Task: estimate the WC result for Mg2ScWO6 (space group R3) (R3 order with 75% unlike pairs).
Answer: calculated E_g 0.00 eV

Task: estimate the LDA result for monoclinic C2H8ZnN2O4Te2 (space group P21/c, no. 14) (at a pressure of 8 GPa).
Answer: calculated E_g 1.98 eV

Q: What does HSE06 give for anti-ThCr2Si2-type Dy2BiO2 (at a pressure of 10 GPa)?
A: The calculated E_g is 0.00 eV.
Experimentally, Dy2BiO2 (ThCr2Si2 type, I4/mmm) at ambient pressure has a band gap of 0 eV (a metal, no gap).

Task: estimate the PBEsol+DMFT result for trigonal Mn3Si2Te6 (space group P-31c, no. 163) (remark: not the ground state).
Answer: calculated E_g 0.00 eV

Q: What does r²SCAN+D3(BJ) give for trigonal ordered HfS0.5Se1.5 (space group P3m1, no. 156) (-3% (0001) biaxial strain)?
A: The calculated E_g is 0.28 eV.
In the lab, unstrained HfS0.5Se1.5 (alloy, P-3m1) shows a band gap of 1.35 eV (300 K, optical absorption edge).

Q: What does r²SCAN+rVV10 give for monoclinic ScSb3Se4Te2 (space group Cm, no. 8) (uniaxial strain ∥ [010]: -2%)?
A: The calculated E_g is 0.68 eV.

Q: What does HSE06+D3 give for trigonal LuHBrI (space group P-3m1, no. 164) (P-3m1 site ordering, fraction of unlike pairs = 25%)?
A: The calculated E_g is 4.07 eV.

Task: estimate the mBEEF result for hexagonal WTa3Se8 (space group P-6m2, no. 187).
Answer: calculated E_g 0.00 eV